Simulation summary

We ran DFT (r2SCAN) on the (11-20) surface of Ti5Si3C [P6_3/mcm, no. 193] and found that its work function is 4.64 eV.
When CaSn2P2 [P6_3/mmc, no. 194] is calculated with r2SCAN+rVV10, the net magnetic moment is 0.00 μB per atom.
We ran hybrid DFT (HSE06) on AgCd2AlO4 [Pmn2_1, no. 31] and found that its calculated band gap is 1.68 eV.
We ran hybrid DFT (HSE06) on Hg2CdZnS4 [I-42m, no. 121] and found that its calculated least direct gap is 1.37 eV.
When Be2SeS [P-4m2, no. 115] is calculated with DFT (r2SCAN), the net magnetic moment is 0.00 μB per atom.
We ran r2SCANh on La11ScIn8Ga12O48 [C2, no. 5] and found that its calculated least direct gap is 4.36 eV, its density is 6.35 g/cm³ and its energy above competing phases is 13 meV/atom.
When NaPd6Zn2 [P4_2/mnm, no. 136] is calculated with DFT (r2SCAN), the formation energy is -0.29 eV per atom.
We ran DFT (r2SCAN) on Y4Ge3 [I-43d, no. 220] and found that its bulk modulus is 71 GPa.
We ran RPBE on the (211) surface of TiNi4As2 [P4_2/mnm, no. 136] and found that its adsorption energy of H by RPBE is -0.54 eV, its adsorption energy of N by RPBE is -0.51 eV and its adsorption energy of H less that of N by RPBE is -0.03 eV.
We ran r2SCAN+U on MgV2O5 [Cmcm] and found that its calculated band gap is 2.25 eV.
We ran r2SCAN, of the electrons alone, at long wavelengths on BaTi4O9 [Pmmn] and found that its refractive index is 2.282 and its birefringence is 0.069. When it is measured, the refractive index is 2.41 (orthorhombic, at 589 nm, middle principal value).
We ran hybrid DFT (HSE06) on K3ScV2O8 [P-3m1, no. 164] and found that its calculated least direct gap is 4.80 eV.
When Mg8Al8SbO8N7 [P1] is calculated with DFT (r2SCAN), the density is 3.31 g/cm³, the energy above competing phases is 217 meV/atom and the cohesive energy is 5.17 eV/atom.
We ran DFT (r2SCAN) on Fe2Ir [I4/mmm, no. 139] and found that its formation energy is -0.17 eV per atom.
We ran DD-r2SCANH with spin-orbit coupling on hexagonal perovskite Ba5Nb4O15 and found that its calculated band gap is 4.89 eV. Measurements on Ba5Nb4O15 (P-3m1) find a band gap of 3.59 eV (powder, UV-vis diffuse reflectance).
We ran DFT (r2SCAN) on the (010) surface of CoTh3Te2 [Cmcm, no. 63] (remark: on the Th side of (010), with the saddle 0.07 eV below the gas) and found that its barrier to splitting gaseous H2 in r2SCAN is 0 eV.
We ran DFT (r2SCAN) on the (001) surface of Ho3ONSe2 [C2/m, no. 12] (remark: perhaps lowered by a distortion) and found that its surface energy is 0.76 J/m².
When the (001) surface of Hf2Zr2N3 [C2/m] is calculated with DFT (r2SCAN), the adsorption energy of whole H2O in r2SCAN is -1.09 eV.
When Ba5Ru2O10 [P6_3/mmc, no. 194] is calculated with hybrid DFT (HSE06), the calculated least direct gap is 2.34 eV.
When Re2Fe7 [C2/m, no. 12] is calculated with DFT (r2SCAN), the density is 11.52 g/cm³, the cohesive energy is 5.23 eV/atom and the states at Fermi level is 0.53 per eV per atom.
When TiV2C2 [R-3m] is calculated with DFT (r2SCAN), the shear modulus is 139 GPa and the Young's modulus is 349 GPa.
When Zr3Cd4 [I4/mmm, no. 139] is calculated with DFT (r2SCAN), the volume is 21.5 Å³ per atom.
We ran r2SCAN+rVV10 on CuCd4Se5 [I-4m2, no. 119] (face: (1 1 10)) and found that its mean surface energy of the equilibrium shape is 0.47 J/m², its share of the equilibrium shape on its main form of face is 62 %, its flatness of the equilibrium shape is 1, its elongation of the equilibrium shape is 1.02, its sphericity of the equilibrium shape is 0.91 and its formation energy of a 5 nm particle is -0.472 eV per atom.
When the (111) surface of LaRu2B2 [Fddd, no. 70] is calculated with DFT (r2SCAN), the adsorption energy of whole CH4 in r2SCAN is -0.20 eV.